Simulation summary

LDA predicts that perovskite KMgF3 (Pm-3m) has a magnetic moment of 0.00 μB per atom.
r2SCAN gives SrZnOS (P6_3mc, hexagonal) a magnetic moment of 0.00 μB per atom.
r2SCAN gives NaLa5H5S4 (R3m, rhombohedral) a magnetic moment of 0.00 μB per atom.
r2SCAN+rVV10 gives TaSb (P-6m2, hexagonal) a magnetic moment of 0.00 μB per atom.
PBEsol predicts that Nd4CdS5F4 (P4/nmm, tetragonal) (remark: 4f moments left out) has a magnetic moment of 0.00 μB per atom.
r2SCAN+rVV10 gives Zn2HfS4 (P-3m1, trigonal) a magnetic moment of 0.00 μB per atom.
r2SCAN predicts that Hf2PS2 (R-3m, rhombohedral) has a magnetic moment of 0.00 μB per atom.
r2SCAN+rVV10 gives ThSiTe (P-3m1, trigonal) a magnetic moment of 0.00 μB per atom.
r2SCAN predicts that Zr2Ir6B (Fm-3m, cubic) has a magnetic moment of 0.00 μB per atom.
r2SCAN gives RhPdSi2 (P21/c) a magnetic moment of 0.00 μB per atom.
r2SCAN predicts that alpha-GeTe (R3m) has a magnetic moment of 0.00 μB per atom.
r2SCAN+rVV10 predicts that CsPaO3 (Cmcm, orthorhombic) has a magnetic moment of 0.00 μB per atom.
r2SCAN predicts that Mo2CBi2 (P6_3/mmc, hexagonal) has a magnetic moment of 0.00 μB per atom.
r2SCAN gives AcGaGe (I4_1md, tetragonal) a magnetic moment of 0.00 μB per atom.
r2SCAN predicts that CaRuIrSi2 (I-4m2) has a magnetic moment of 0.00 μB per atom.
r2SCAN predicts that BaY2Si3O10 (P2_1/m, monoclinic) has a magnetic moment of 0.00 μB per atom.
PBE predicts that L12-ordered NiPt3 has a magnetic moment of 0.00 μB per atom.
r2SCAN+rVV10 gives VRh (Cmmm) a magnetic moment of 0.00 μB per atom.
r2SCAN gives C15 ErAl2 (remark: 4f moments left out) a magnetic moment of 0.00 μB per atom. When it is measured, the saturation moment per atom is 2.37 μB (MgCu2 type (C15), 0 K).
r2SCAN gives GeO2 (Pnma, orthorhombic) a magnetic moment of 0.00 μB per atom.
r2SCAN predicts that ThCoC2 (Amm2) has a magnetic moment of 0.00 μB per atom.
r2SCAN+D4 predicts that YSF (P6_3mc, hexagonal) has a magnetic moment of 0.00 μB per atom.
r2SCAN predicts that Hf2Te (P4/nmm, tetragonal) has a magnetic moment of 0.00 μB per atom.
r2SCAN gives DyNiPt3Al5 (Cm, monoclinic) (remark: 4f moments left out) a magnetic moment of 0.00 μB per atom.
r2SCAN+rVV10 gives BaZrN2 (P4/nmm) a magnetic moment of 0.00 μB per atom.
r2SCAN predicts that CaZnO2 (Pnma, orthorhombic) has a magnetic moment of 0.00 μB per atom.
r2SCAN gives NaCaVO4 (Cmcm) a magnetic moment of 0.00 μB per atom.
r2SCAN gives U3Cu4Ge4 (Immm, orthorhombic) a magnetic moment of 0.00 μB per atom. When U3Cu4Ge4 (Immm) is measured, the net moment is 0.464 μB/atom (along a, on a single crystal).
PBE gives Li2La2Ge3 (Cmcm, orthorhombic) a magnetic moment of 0.00 μB per atom.
r2SCAN gives LaIn3 (Pm-3m) a magnetic moment of 0.00 μB per atom.
r2SCAN predicts that RaBaPt2P2 (P-3m1, trigonal) has a magnetic moment of 0.00 μB per atom.
r2SCAN gives Ti3WC4 (Pm-3m) a magnetic moment of 0.00 μB per atom.